formula & space group & expt. & method & remark & ΔHf [eV atom⁻¹] \\
\hline
PdSi₂ & Pnnm, #58 & - & PET-MAD-S 1.6 (machine-learned potential) & - & -0.16 \\
AlCoHgRh & F4̄3m, #216 & - & RPA@r2SCAN & doubtful: it includes the strain energy of another functional's geometry & -0.13 \\
BaF₆Si & Fm3̄m, #225 & BaF6Si (R-3m): formation enthalpy -2952 kJ/mol (standard-value table reproduced from Lange's Handbook) & PET-MAD-S 1.6 (machine-learned potential) & - & -3.77 \\
CuLaPdZn & R3m, #160 & - & PET-OMat-S (machine-learned potential) & - & -0.51 \\